Task: estimate the PBEsol result for ZrOs [Pm-3m].
Answer: bulk modulus 228 GPa

Q: What does PET-OMAD-S (machine-learned potential) give for Na [P6_3/mmc]?
A: The bulk modulus is 8 GPa.
In experiments on Na (Im-3m), the bulk modulus is 6.4 GPa (298 K).

Q: What does PBEsol give for ordered Ga0.5Al0.5P [P-4m2] ((001)-plane biaxial strain: -2%)?
A: The bulk modulus is 94 GPa.

Task: estimate the PBEsol result for the Sc-Ni compound ScNi [Pm-3m].
Answer: bulk modulus 119 GPa

Task: estimate the PET-OMAD-S (machine-learned potential) result for ordered Hg0.5Zn0.5Se [P3m1].
Answer: bulk modulus 55 GPa

Q: What does PET-OMAD-S (machine-learned potential) give for the Ti-Cu-Al compound Ti2CuAl [P4/mmm]?
A: The bulk modulus is 117 GPa.

Q: What does PET-MAD-S 1.6 (machine-learned potential) give for WSiAs [P4/nmm]?
A: The bulk modulus is 169 GPa.

Task: estimate the PET-OMAD-S (machine-learned potential) result for calcium cadmium arsenide (CaCd2As2) [P-3m1].
Answer: bulk modulus 54 GPa

Task: estimate the PBEsol result for hexagonal diamond Sn.
Answer: bulk modulus 42 GPa
When Sn (I41/amd) is measured, the bulk modulus is 58.2 GPa (cast).

Q: What does PBEsol give for Li2CN2 [I4/mmm]?
A: The bulk modulus is 52 GPa.

Task: estimate the PBEsol result for strontium zinc arsenide (SrZn2As2) [P-3m1].
Answer: bulk modulus 61 GPa

Task: estimate the PET-OMAD-S (machine-learned potential) result for SnSi7 [P-4m2].
Answer: bulk modulus 79 GPa

Q: What does LDA give for fluorite-type VH2?
A: The bulk modulus is 201 GPa.

Task: estimate the PBEsol result for Zr4Al2CN [P-3m1].
Answer: bulk modulus 139 GPa

Q: What does PBEsol give for cubic TiC?
A: The bulk modulus is 267 GPa.
In experiments on TiC (Fm-3m), the bulk modulus is 242 GPa (NaCl structure, from elastic constants).

Q: What does PBEsol give for ilmenite-type MgTiO3 (under 2.5 GPa)?
A: The bulk modulus is 185 GPa.
Experiment gives MgTiO3 (R-3) a bulk modulus of 161 GPa (single crystal, high-pressure single-crystal X-ray diffraction).

Task: estimate the PET-OMAD-S (machine-learned potential) result for CuAu-ordered GaInSb2 [P-4m2].
Answer: bulk modulus 43 GPa

Q: What does PET-OMAD-S (machine-learned potential) give for BaGaSiH [P3m1]?
A: The bulk modulus is 49 GPa.

Task: estimate the PBEsol result for tetragonal TlInSe2 [I4/mcm].
Answer: bulk modulus 30 GPa

Q: What does r2SCAN give for fcc Cu?
A: The bulk modulus is 163 GPa.
When Cu (Fm-3m) is measured, the bulk modulus is 137.1 GPa (300 K, ultrasonic pulse-echo).

Q: What does PET-OMAD-S (machine-learned potential) give for GaAl2PSb2 [Cm]?
A: The bulk modulus is 59 GPa.

Task: estimate the PBEsol result for Nb4Fe4Sb3As [P-43m].
Answer: bulk modulus 188 GPa

Q: What does PBEsol give for 2H delafossite AgAlO2?
A: The bulk modulus is 171 GPa.

Q: What does PBEsol give for ordered GaAs0.75Sb0.25 [I-42m]?
A: The bulk modulus is 64 GPa.